Calculated properties

## CH3NHCH(ads) on Ir(111)
optB88-vdW//rev-vdW-DF2 results
remark: the same calculation in rev-vdW-DF2 missed its lab check
formation energy E_f with respect to gaseous CH4, NH3 and H2: 0.95 eV

## gas-phase DEA reaction RuCl3Br + e⁻ → RuCl3⁻ + Br
ωB97M-V//ωB97X-D3(BJ) results
remark: not checked against measurements; a ground state's spin is unsure
thermochemical threshold E_th(0 K): -2.04 eV

## gas-phase negative ion formation via e⁻ + GaCl(NH3) → Ga(NH3) + Cl⁻
r²SCAN-D4//ωB97X-D3(BJ) results
remark: not checked against measurements
thermochemical threshold E_th(0 K): 1.23 eV

## interstitial H in amorphous In-Ga-Zn oxide (In:Ga:Zn = 1:1:2), 162-atom sample no. 1, Fermi level at the conduction band minimum, against ½H2
HSE06 (relaxed in HSE06) results
remark: a learned potential made the glass; not checked against measurements; includes a lasting rearrangement of the glass
formation energy of the charge -1 defect at its most stable site as an OH group with two electrons trapped alongside: -0.15 eV

## native copper oxide modeled as Cu2O(100) with 5.6 bridging OH nm⁻², reaction [C5H7O2]* + Ru(tmm)(CO)3 → [C5H7O2]Ru(tmm)(CO)2* + CO (Ru(tmm)(CO)3 = tricarbonyl(trimethylenemethane)ruthenium) at a full inhibitor layer of acetylacetone (enol) (bound by Hacac + OH* → C5H7O2* + H2O; 2.8 per nm²), 1.43 nm² cell, gas at 10 Pa
transition-state theory on HSE06-D3(BJ)//r²SCAN+rVV10 results
remark: not checked against measurements; an unconfirmed saddle; with estimated vibrations
Arrhenius activation energy E_a with the adsorbed state as initial state, T = 250 °C: 2.23 eV
log k (base 10, k in s⁻¹) for the surface reaction from the adsorbed state at 250 °C: -9.1
log10 of the rate constant of the reverse reaction in s⁻¹ at 250 °C: 4.0
log10 of the reaction probability at 250 °C: -23.5

## amorphous InGaZnO4 of low density (5.53 g/cm³), Zn atom (bonded to 4 O at 1.94 to 2.04 Å) (the 3rd highest in coupling of 3 such), defect-free, quenched sample 1
HSE06 on r²SCAN geometries results
remark: such values missed their lab check; a learned potential made the glass
QCC C_Q for Zn-67: -24.7 MHz

## Heusler LuCu2In in Fm-3m
GGA-PBEsol results
a-axis lattice constant: 6.448 angstrom
experimental value: a = 6.509 Å (diffraction)

## aqueous conversion of [Sc(OH)4(H2O)2]⁻ (distorted octahedral, singlet) to [Sc(OH)4]⁻ (tetrahedral, singlet), balanced by liquid water
PBE0-D3(BJ)/SMD//B3LYP-D4 with no outer waters results
remark: not checked against measurements
ΔG° at 25 °C: -22.6 kJ/mol

## Si, Cl_i center
r²SCAN with HSE06 band edges results
remark: a lower state may be missing
highest thermodynamically stable charge state: 1 e
lower end of the stable charge-state range: 0.00 e

## Ge in P63/mmc, Ge-site Te substitution at the I3 (T2) fault lying in the (0001) plane, charge 0
r²SCAN (VASP) results
remark: the charge may not stay on the guest
relaxation volume far from the fault: 19.3 Å³

## anatase TiO2, interstitial lithium (Li_i) diffusion, path: the lowest for long-range travel, charge +1
GGA-PBEsol results
remark: not checked against measurements
diffusion energy barrier: 0.51 eV
migration volume (positive if pressure raises the barrier): 0.8 Å³
rate of change of the diffusion barrier with equibiaxial tensile strain in the (001) plane: 28 meV/%
min. dE_m/dε over orientations (uniaxial stress ∥ [100], tensile ε > 0): -37 meV/%
maximum strain derivative of the migration barrier over orientations, uniaxial stress along [100] (tensile strain positive): 60 meV/%

## wurtzite GaN in P63mc, Si on N's site, net spin 0 μB at charge +5 and 1 μB at charge +4
r²SCAN results
remark: it has rearranged away from the named sites; one charge is never the lowest (negative U); the same atoms are lower as another defect; an unsure charge correction; such energies were too low in their lab check
vertical luminescence energy for conduction-band electron capture, initial defect charge +5: 1.25 eV
vertical excitation energy from the VBM to the defect level, initial charge state +5: 1.12 eV

## Hf0.5Zr0.5O2:Sc (6.25 cat%) in the monoclinic P21/c phase with compensating V_O on 1.56% of sites, clamped to the polar phase's (111) plane at +3% biaxial strain, in its own lowest orientation, one quasi-random Hf15Zr15Sc2O63 cell
HSE06 on r²SCAN+rVV10 geometries results
remark: not checked against measurements
calculated E_g (counting any defect levels): 5.19 eV

## (Zn, Hf)-codoped w-GaN with Zn on 8.33% and Hf on 8.33% of cation sites, (0001) film at -2% biaxial strain, one quasi-random Ga40Zn4Hf4N48 cell
r²SCAN results
remark: not checked against measurements
unit-cell parameter a: 3.163 angstrom
c-axis lattice parameter: 5.269 angstrom

## Hf0.5Zr0.5O2, polar orthorhombic Pca21 structure, O sublattice 3.12% vacant with no charge compensation, (111) film at -2% biaxial strain, one quasi-random Hf16Zr16O62 cell, single domain, axis 1 the long one and 3 along the polarization as counted from fluorite
DFT-LDA results
remark: not checked against measurements
second-order elastic constant C11: 437 GPa
second-order elastic constant C22: 398 GPa
second-order elastic constant C33: 325 GPa
second-order elastic constant C23: 134 GPa
second-order elastic constant C13: 143 GPa
second-order elastic constant C12: 197 GPa

## perovskite SrTiO3, (110) film clamped to the lattice of SrRuO3, space group Cc, pseudocubic axes a ≤ b, single domain at 0 K and fixed strain
r²SCAN+rVV10 with PBEsol's Born charges and ε∞ results
remark: this method missed its lab check; functionals disagree on how polar it is; seems to include a switch that may be irreversible; the cell is polar, so this may be a frozen ferroelectric's response; its symmetry isn't settled; r2SCAN+rVV10 missed a lab check of how strain shifts anatase's soft mode; omits the quantum motion that keeps real SrTiO3 non-polar
P_ind normal to the film (E = 1 MV/cm, softer sense): 35.76 μC/cm²
capacitive energy density at 1 MV/cm (E ⊥ film plane, softer bias direction): 5.66 J/cm³

## amorphous 2:1:1 indium-gallium-zinc oxide, Zn atom (bonded to 5 O; 3.95 Å from the defect) at interstitial H (charge -1; as H on metal; nearest metals Ga at 1.7 Å, Ga at 1.7 Å, Ga at 2.8 Å, Ga at 3.1 Å and Zn at 3.3 Å)
HSE06 on r²SCAN geometries results
remark: such values missed their lab check; a learned potential made the glass; usually not the lowest form at this charge
QCC C_Q for Zn-67: 20.9 MHz

## α-cristobalite SiO2(101) with 4.9 single silanols per nm², N atom (in a molecule with no bond to the surface; bonded to 2 C and Si; accepting an H bond from O) of intact adsorbed SiH3(NiPr2), coverage 0.61 per nm²
HSE06 ΔSCF on r²SCAN+rVV10 geometries results
remark: its lab check passed, but had no case like this
E_B(N 1s) (adsorbate-free surface E_vac = 0, calibrated to one experimental line): 404.16 eV

## isolated neutral Nb–Hf atom pair, lowest electronic state found, head-on collision, by centre-of-mass energy
scalar-relativistic LDA results
remark: not checked against measurements
distance of closest approach r_0 at E = 300 eV: 0.928 angstrom
distance of closest approach r_0 at E = 1000 eV: 0.698 angstrom
distance of closest approach r_0 at E = 3000 eV: 0.516 angstrom

## clean W(110) surface, thiophene adsorbed, 1.13 nm² cell
transition-state theory on rev-vdW-DF2//r²SCAN+rVV10 results
remark: this method missed its lab check on desorption
Arrhenius activation energy of molecular desorption at 250 °C: 2.69 eV
log10 k_des (k_des in s⁻¹) for desorption of the intact molecule at 150 °C: -13.9
log10 k_des (k_des in s⁻¹) for desorption of the intact molecule at 250 °C: -7.8
log10 k_des (k_des in s⁻¹) for desorption of the intact molecule at 350 °C: -3.6
log10 k_des (k_des in s⁻¹) for desorption of the intact molecule at 450 °C: -0.7

## Ag in Fm-3m, atomic sulfur adsorbed on the (111) surface, unreconstructed, with the B step (close-packed, with a triangular microfacet), on the vicinal (332) surface with terraces 13.2 Å wide, one S per 8.6 Å of step, with S at the step, bonded to 1 Ag of the step's edge, 1 Ag of the terrace and 2 Ag of the step's foot
GGA-PBEsol results
height relative to the unrelaxed step edge: -0.42 angstrom
lateral distance from the unrelaxed step edge (positive towards the lower terrace): 2.08 angstrom
shortest S-Ag interatomic distance: 2.39 angstrom

## hydroxylated m-ZrO2(-111), bridging OH coverage 4.5 nm⁻², reaction [C4H12NSi]* + Ru(EtCp)2 → EtCp* + [C4H12NSi]Ru(EtCp)* (Ru(EtCp)2 = bis(ethylcyclopentadienyl)ruthenium) at a full inhibitor layer of bis(dimethylamino)dimethylsilane (bound by SiMe2(NMe2)2 + H* → SiC4H12N* + C2H7N; 2.3 per nm²), 1.33 nm² cell, gas at 10 Pa
transition-state theory on optB88-vdW//r²SCAN+rVV10 results
remark: not checked against measurements; from a constrained structure, not a true saddle; the final products' energy is unknown; the reference layer relaxed to a lower form; with estimated vibrations
log10(net TOF / s⁻¹) at 150 °C, without competing reactions: -60.7
log10(net TOF / s⁻¹) at 250 °C, without competing reactions: -49.5
log10(net TOF / s⁻¹) at 350 °C, without competing reactions: -41.8

## the reaction Mo(N(CH3)2)4(g) + 2 SiH(CH3)3(g) → Mo(s) + 2 Si(CH3)3(N(CH3)2)(g) + 2 HN(CH3)2(g)
r²SCAN+rVV10//rev-vdW-DF2 results
remark: this method missed its lab check, putting depositions too far uphill
ΔE_rxn (electronic): -2.51 eV
reaction free energy at 200 °C with each gas at 1 bar: -3.08 eV
reaction free energy at 300 °C with each gas at 1 bar: -3.24 eV
reaction free energy at 400 °C with each gas at 1 bar: -3.39 eV

## the gas-phase reaction SnH3Ph → SnH2 + C6H6
PBE0-D3(BJ) results
remark: not checked against measurements
reaction enthalpy at 298 K: 59.7 kJ/mol
ΔS(298 K, 1 bar) for the reaction: 118 J/(mol K)

## gas-phase reaction HN(CH3)2 + SiH(OSiH3)3 → H2 + Si(OSiH3)3(N(CH3)2), second reactant: a molecular model of a hydride; surface modeled: silica
PBE0-D3(BJ)//ωB97X-D3(BJ) results
remark: not checked against measurements
ΔH‡ (298 K, singlet path, vs. separated reactants): 90.6 kJ/mol

## interstitial H in amorphous In-Sn-Zn oxide (In:Sn:Zn = 3:1:2), 145-atom sample no. 1
DD-PBE0 + transition-state theory with r²SCAN prefactors results
remark: a learned potential made the glass; the activation energy is too high, to judge by measurements
log10 of the defect diffusion coefficient in cm²/s for charge state +1 at 100 °C: -17.9
log10 of the defect diffusion coefficient in cm²/s for charge state +1 at 200 °C: -14.6
log10 of the defect diffusion coefficient in cm²/s for charge state +1 at 300 °C: -12.5
log10 of the defect diffusion coefficient in cm²/s for charge state +1 at 400 °C: -10.9

## beta-MoB, r2SCAN structure, axes c < a < b
r²SCAN + Boltzmann transport with a constant mean free path results
remark: this method missed its lab check
ordinary R_H at 295 K (H ∥ a, low-field limit, negative if electron-like): -0.662 ×10⁻¹⁰ m³/C
low-field ordinary Hall constant at 295 K for a field applied along the b direction (positive if hole-like): -0.669 ×10⁻¹⁰ m³/C
low-field ordinary Hall coefficient R_H at 295 K for B ∥ c: -1.26 ×10⁻¹⁰ m³/C
orientationally averaged weak-field ordinary Hall coefficient at 295 K: -0.865 ×10⁻¹⁰ m³/C

## 3C-SiC (F-43m) with B on 3.7% of the Si sites (1.8×10²¹ cm⁻³), periodic array of neutral dopants, at the undoped r2SCAN lattice, no spin-orbit coupling
r²SCAN results
remark: not checked against measurements
shift of the valence band maximum on doping, referenced to the host atomic cores: 0.179 eV
band-unfolding weight of the VBM state: 95 %
B character at the top of the valence band: 2.0 %
conduction-band shift ΔE_c relative to the undoped crystal, aligned at the host cores: 0.148 eV
fraction of spectral weight preserved at the conduction band edge: 99 %
B contribution to the conduction band minimum: 0.6 %

## gas-phase ion-pair formation e⁻ + Ru(Me-amd)(CO) → Ru(Me-amd)⁻ + CO⁺ + e⁻, Me-amd: N,N'-dimethylacetamidinato
ωB97M-V//ωB97X-D3(BJ) results
remark: not checked against measurements
thermochemical threshold E_th(0 K): 16.11 eV

## free-standing (011) slab of polar orthorhombic (Pca21) Hf0.5Zr0.5O2 with 4 cation layers, polar axis c, Hf and Zr in alternate planes, bare
r²SCAN+rVV10 results
remark: not checked against measurements
bulk energy difference ΔE, parent phase minus monoclinic (P21/c) phase: 38.7 meV per cation

## fluorinated rutile SnO2(110), with 9.3 F per nm², reaction Sn* + 4 F* + Al(CH3)3(g) → Sn vacancy + SnF3(CH3)(g) + AlF(CH3)2(g) at a top Sn atom (originally bonded to 5 O and 1 F), 1.29 nm² cell
HSE06-D3(BJ)//r²SCAN+rVV10 results
remark: r2SCAN+rVV10 missed its lab check on which materials etch; sensitive to the slab's thickness
overall reaction energy, normalized per atom removed: 3.85 eV

## HCl-mediated Si–N bond cleavage in the Si(OH)3-NHSiH3 cluster model of SiN_x in water, 3 further explicit waters, etchant at 1 mol/L, its parts already together, associative path
LC-ωPBE-D3(BJ)/SMD//B3LYP-D4 results
remark: this method missed its lab check; ωB97M-V's Si-N barriers are far below those from measured etch rates
free energy of activation ΔG_act (25 °C, max. rise from reactants or any prior minimum): 49.9 kJ/mol
log10(k_Eyring/s⁻¹) per bond at 25 °C with 1 mol/L pre-associated etchant: 4.1